DFT results

[r²SCAN] TiBaO3 (space group P4_1): average volume per atom = 13.0 Å3/atom; vs lab value: TiBaO3 (R3m): volume = 12.84 Å³/atom (diffraction)
[r2SCAN+rVV10] AgCsCl2 (space group P4/mbm): E_f = -1.47 eV atom⁻¹
[r2SCAN+U] ScNiSr2O6 (space group Fm-3m): max. atomic moment = 0.17 Bohr magnetons, magnetic polarization J = 0.10 T, absolute spin polarisation at the Fermi level = 86 %, E(lowest non-FM order) − E(FM) = 24 meV per magnetic atom
[r2SCAN+rVV10] Ti2ZrN3I3 (space group P2_1/m): average volume per atom = 22.1 Å3/atom
[r²SCAN] TcK2I6 (space group Fm-3m): average volume per atom = 40.7 Å3/atom; vs lab value: TcK2I6 (P21/c): volume = 38.60 Å³/atom (diffraction)
[r2SCAN+rVV10] Al2AgLiS4 (space group Pc): E_f = -1.18 eV atom⁻¹
[r²SCAN] Mn2CaB2 (space group I4/mmm): mass density = 4.11 g/cm^3, cohesive energy = 4.37 eV atom⁻¹, density of states at the Fermi level = 0.365 per eV per atom
[r²SCAN] Ni2Mn4Ba3P6 (space group I4/mmm): calculated E_gap = 0.00 eV